{"compound": "SrCuPtGa2", "space_group": "I-4m2", "method": "PBEsol", "elastic modulus C33 [GPa]": 104.7, "elastic modulus C44 [GPa]": 8.95, "orientationally averaged unscreened plasma frequency [eV]": 5.468, "bare in-plane plasma frequency ωp,ab [eV]": 5.753, "c-axis unscreened plasma energy [eV]": 4.846, "orientationally averaged ρλ figure of merit [10⁻¹⁶ Ω m²]": 11.60}
{"compound": "SiGe", "space_group": "R-3m", "system": "-0.75% biaxial strain in the (0001) plane", "method": "MACE-MPA-0 (machine-learned potential)", "elastic strain energy [meV atom⁻¹]": 1.402, "average in-plane stress (tensile positive) [GPa]": -1.402}
{"compound": "Sn4S6TeSe", "space_group": "Pm", "method": "SCAN+rVV10", "average volume per atom [Å³ per atom]": 24.9}
{"compound": "Ba2SrO3", "space_group": "Immm", "system": "ε_[010] = +1.5%, uniaxial", "method": "r2SCAN", "d_max from Ba to its first coordination shell [Å]": 2.810, "mean transverse normal strain [%]": -0.366}
{"compound": "CuAl", "space_group": "Pm-3m", "system": "+1.6% isotropic strain within the (001) plane", "method": "HSE06", "remark": "without LO-TO splitting", "highest Γ-point phonon frequency [cm⁻¹]": 242}
{"compound": "AgCNS", "space_group": "Pnnm", "system": "-0.75% isotropic strain within the (001) plane", "experimental value": "AgCNS (C2/c): band gap = 3.4 eV (powder, nanostructure, diffuse reflectance)", "method": "HSE06", "calculated bandgap [eV]": 3.43}
{"compound": "2H-WSe2", "space_group": "P63/mmc", "experimental value": "volume = 20.26 Å³/atom (diffraction)", "method": "optB88-vdW", "average volume per atom [Å³ per atom]": 21.1}
{"compound": "Ag3Al5", "space_group": "Amm2", "method": "r2SCAN", "average volume per atom [Å³ per atom]": 16.4}
{"compound": "MgHfSiO5", "space_group": "Cc", "system": "at 4 gigapascals", "method": "SOGGA", "average high-frequency dielectric constant": 3.417, "polarization-averaged long-wavelength refractive index": 1.849}
{"compound": "HP1-SiS2", "experimental value": "SiS2 (Ibam): formation enthalpy = -250.6 kJ/mol (298 K)", "method": "r²SCAN+D3(BJ)", "formation enthalpy [eV/atom]": -0.83}
{"compound": "Cd2Hg2ZnTe5", "space_group": "R3m", "method": "r²SCAN+D3(BJ)-ATM+SOC", "formation enthalpy [eV/atom]": -0.39}
{"compound": "MnNiO2", "space_group": "Cmmm", "method": "HSE06", "remark": "doubtful", "magnetic moment [μB/atom]": 1.25}
{"compound": "In6P3SbAs2", "space_group": "Cm", "method": "GFN1-xTB (tight binding)", "remark": "without LO-TO splitting", "highest Γ-point phonon frequency [cm⁻¹]": 338}
{"compound": "CaYIrRh3", "space_group": "R3m", "system": "shear strain of +3.6% between the [0001] and [1-100] directions", "method": "HSE06", "remark": "without LO-TO splitting", "highest Γ-point phonon frequency [cm⁻¹]": 255}
{"compound": "MgAs2", "space_group": "I4122", "method": "PBEsol", "lowest zone-center optical phonon frequency (negative if imaginary) [cm⁻¹]": 73.39}
{"compound": "CsIrTe2", "space_group": "R-3m", "system": "ε_[0001] = +1.5%, uniaxial", "method": "r2SCAN", "a-axis length [Å]": 4.149, "length of lattice vector c [Å]": 25.19, "mass density [g/cm^3]": 7.698, "average nearest-neighbor distance [Å]": 2.980, "minimum first-shell coordination distance d_min of Ir [Å]": 2.712, "d_max from Ir to its first coordination shell [Å]": 2.712}
{"compound": "Rb3K3OS2", "space_group": "Fmm2", "method": "HSE06", "average electron effective mass [m_e]": 0.37}
{"compound": "LaPt2Al", "space_group": "R-3m", "method": "PBEsol", "elastic modulus C13 [GPa]": 84.36, "elastic modulus C33 [GPa]": 134.1, "elastic modulus C44 [GPa]": 30.64, "VRH Poisson's ratio": 0.347, "polycrystalline longitudinal elastic wave velocity vl [km/s]": 3.776, "polycrystalline transverse sound velocity [km/s]": 1.826}
{"compound": "Pt3CuAl2", "space_group": "P3m1", "system": "+3.6% isotropic strain within the (0001) plane", "method": "r2SCAN", "a-axis length [Å]": 2.935, "length of lattice vector c [Å]": 12.30, "mass density [g/cm^3]": 12.72, "average nearest-neighbor distance [Å]": 2.541, "minimum first-shell coordination distance d_min of Cu [Å]": 2.597, "d_max from Cu to its first coordination shell [Å]": 2.935}
{"compound": "TaSbV2O10", "space_group": "Amm2", "method": "PBEsol+U", "average volume per atom [Å³ per atom]": 15.3}
{"compound": "Cs2Ga2As2O", "space_group": "C2/m", "method": "PBEsol", "remark": "doubtful", "harmonic mean of the directional hole effective masses [m_e]": 0.454}
{"compound": "CuAgIn4Sn4", "space_group": "Amm2", "method": "PET-OMAD-S (machine-learned potential)", "largest normal-mode wavenumber at the simulation cell's Brillouin-zone center [cm⁻¹]": 127.9}
{"compound": "RhMn", "space_group": "R-3m", "experimental value": "RhMn (Pm-3m): volume = 14.20 Å³/atom (diffraction)", "method": "PBEsol", "remark": "not the ground state; doubtful", "average volume per atom [Å³ per atom]": 12.0}
{"compound": "PrAuSi", "space_group": "P63mc", "method": "PET-OMat-S (machine-learned potential)", "remark": "doubtful", "bulk modulus K [GPa]": 88}
{"compound": "Ba3MgAg2", "space_group": "P4/mmm", "method": "PBEsol", "average volume per atom [Å³ per atom]": 34.2}
{"compound": "Ta2TiCN2", "space_group": "Ama2", "method": "SevenNet-l3i5 (machine-learned potential)", "bulk modulus K [GPa]": 256}
{"compound": "SeO3", "space_group": "P6322", "method": "r2SCAN", "remark": "without LO-TO splitting", "highest Γ-point phonon frequency [cm⁻¹]": 660}
{"compound": "Rh3Zn2Sb", "space_group": "P-3m1", "system": "+1% uniaxial strain along [11-20]", "method": "r2SCAN", "mean transverse normal strain [%]": -0.348}
{"compound": "Li2CuAs", "space_group": "P63/mmc", "method": "PBEsol", "phonon-limited in-plane resistivity ρab at 300 K [uOhm cm]": 18.55, "phonon-induced electrical resistivity in the c direction at 300 K [uOhm cm]": 70.98, "electron-phonon mass enhancement parameter λ": 0.162, "electron mean free path λ (300 K) [nm]": 18.72}
{"compound": "Cs5AuI4", "space_group": "I4/mmm", "method": "PBEsol", "calculated Eg^dir [eV]": 2.872}
{"compound": "CoC2N2S2", "space_group": "C2/m", "system": "at 1.5 gigapascals", "experimental value": "CoC2N2S2 (C2/m) at ambient pressure: band gap = 3.2 eV (powder, diffuse reflectance)", "method": "LDA", "calculated bandgap [eV]": 0.00}
{"compound": "Li2Ge", "space_group": "Cmcm", "method": "PBEsol", "average volume per atom [Å³ per atom]": 15.0}